{"compound": "(100)-oriented TiMn₂Ga₅ surface", "space_group": "I4/mmm", "system": "3.8 Å slab", "method": "HSE06", "remark": "doubtful", "vacuum work function [eV]": 4.27}
{"compound": "(010)-oriented Sc₄CP₂ surface", "space_group": "Pbam", "system": "5.2 Å slab", "method": "LDA", "vacuum work function [eV]": 3.34}
{"compound": "(101̄1)-oriented TiRh₃ surface", "space_group": "P6₃/mmc", "system": "9.5 Å slab", "method": "TASK", "vacuum work function [eV]": 3.87}
{"compound": "NbV2C", "space_group": "Cmcm", "system": "(010) surface, 13.2 Å film", "method": "r2SCAN+D3(BJ)-ATM", "vacuum work function [eV]": 3.95}
{"compound": "(010)-oriented Fe₃B₄ surface", "space_group": "Immm", "system": "4.4 Å slab", "method": "HSE06", "remark": "doubtful", "vacuum work function [eV]": 5.07}
{"compound": "(001)-oriented RuGeSi surface", "space_group": "P4/nmm", "system": "10.7 Å slab", "method": "BLYP", "remark": "doubtful", "vacuum work function [eV]": 4.01}
{"compound": "(010)-oriented Mg₂Zn₃Al₂ surface", "space_group": "C2/m", "system": "10.2 Å slab", "method": "optB88-vdW", "vacuum work function [eV]": 4.43}
{"compound": "Ta2W2C3Si", "space_group": "C2/m", "system": "(010) surface, 7.7 Å film", "method": "TM", "vacuum work function [eV]": 4.41}
{"compound": "(010)-oriented Ag₂Cu₇Al₃ surface", "space_group": "Imm2", "system": "11.1 Å slab", "method": "r2SCAN", "vacuum work function [eV]": 4.50}
{"compound": "(0001)-oriented CoNi₂ surface", "space_group": "P3̄m1", "system": "18.0 Å slab", "method": "r2SCAN-L", "vacuum work function [eV]": 4.80}
{"compound": "La3Au2Si4", "space_group": "C2/m", "system": "(010) surface, 8.5 Å film", "method": "optB88-vdW", "vacuum work function [eV]": 3.31}
{"compound": "(001)-oriented Y₆AuAg₅ surface", "space_group": "P2/m", "system": "22.8 Å slab", "method": "BEEF-vdW", "vacuum work function [eV]": 3.52}
{"compound": "NbWMo", "system": "(110)-oriented slab, ~8 Å thick ({10-10} of the parent hexagonal lattice), outermost W replaced by Al", "method": "r2SCAN", "vacuum work function [eV]": 3.97}
{"compound": "(101)-oriented LaNi₄Ge₂ surface", "space_group": "I4/mcm", "system": "13.1 Å slab", "method": "PBEsol", "vacuum work function [eV]": 3.79}
{"compound": "TiTe", "space_group": "Pnma", "system": "(001) surface, 10.0 Å film", "method": "r2SCAN", "vacuum work function [eV]": 4.07}
{"compound": "(100)-oriented Ti₅PtZn₂ surface", "space_group": "I4/mmm", "system": "5.7 Å slab", "method": "r2SCAN", "vacuum work function [eV]": 4.08}
{"compound": "TaWN", "space_group": "P4/nmm", "system": "(100) surface, 9.2 Å film", "method": "HSE12s", "vacuum work function [eV]": 3.79}
{"compound": "(110)-oriented Ba₃Mg₄La surface", "space_group": "P4/mmm", "system": "8.8 Å slab", "method": "HSEsol", "vacuum work function [eV]": 2.68}
{"compound": "MgSc2Zn", "space_group": "Fm-3m", "system": "(110) surface, 9.7 Å film", "method": "BLYP", "vacuum work function [eV]": 2.74}
{"compound": "(110)-oriented gamma-iron disilicide surface", "system": "9.4 Å slab", "method": "r2SCAN+rVV10", "vacuum work function [eV]": 4.88, "measured": "FeSi2 (Cmce): work function = 4.7 eV (film, ultraviolet photoelectron spectroscopy)"}
{"compound": "(110)-oriented HfZrAg surface", "space_group": "P4/mmm", "system": "9.0 Å slab", "method": "r2SCAN+SOC", "vacuum work function [eV]": 3.81}
{"compound": "Ti3TaMo8", "space_group": "Immm", "system": "(001) surface, 14.3 Å film", "method": "PBEsol", "vacuum work function [eV]": 4.27}
{"compound": "(010)-oriented Mo₂AsS₂ surface", "space_group": "P2₁/m", "system": "9.5 Å slab", "method": "r2SCAN", "vacuum work function [eV]": 4.53}
{"compound": "Pt2Pd2Sn", "space_group": "C2/m", "system": "(110) surface, 10.2 Å film", "method": "r2SCAN", "vacuum work function [eV]": 4.84}
{"compound": "(101̄0)-oriented Sc₃Rh₂PdGa₃ surface", "space_group": "P6̄2m", "system": "18.6 Å slab", "method": "r2SCAN", "vacuum work function [eV]": 3.87}
{"compound": "LaCu2SnSb", "system": "(110) film, about 9 Å thick ({100} on the underlying tetragonal axes), with Ag for the outermost Cu", "method": "HSE06", "vacuum work function [eV]": 3.93}
{"compound": "(001)-oriented Hf₂Ti₂N₃ surface", "space_group": "C2/m", "system": "10.1 Å slab", "method": "optB88-vdW", "vacuum work function [eV]": 3.12}
{"compound": "(101)-oriented Zr₂N surface", "space_group": "I4₁/amd", "system": "8.1 Å slab", "method": "PBEsol", "vacuum work function [eV]": 3.05}
{"compound": "(110)-oriented Mg₅Hf₃ surface", "space_group": "P4/mmm", "system": "11.0 Å slab", "method": "WC", "vacuum work function [eV]": 3.13}
{"compound": "CaCuAl", "system": "(100) film, about 14 Å thick (on the ordered crystal's own axes), with Pt for the outermost Cu", "method": "PBEsol", "vacuum work function [eV]": 4.05}
{"compound": "NbIr4Al5", "space_group": "P4/mmm", "system": "(101) surface, 8.7 Å film", "method": "r2SCAN", "vacuum work function [eV]": 4.22}
{"compound": "Lu₂SnCl₂", "space_group": "P3̄m1", "system": "2D slab, 1L nanosheet", "method": "HSE06+D3(BJ)", "vacuum work function [eV]": 3.36}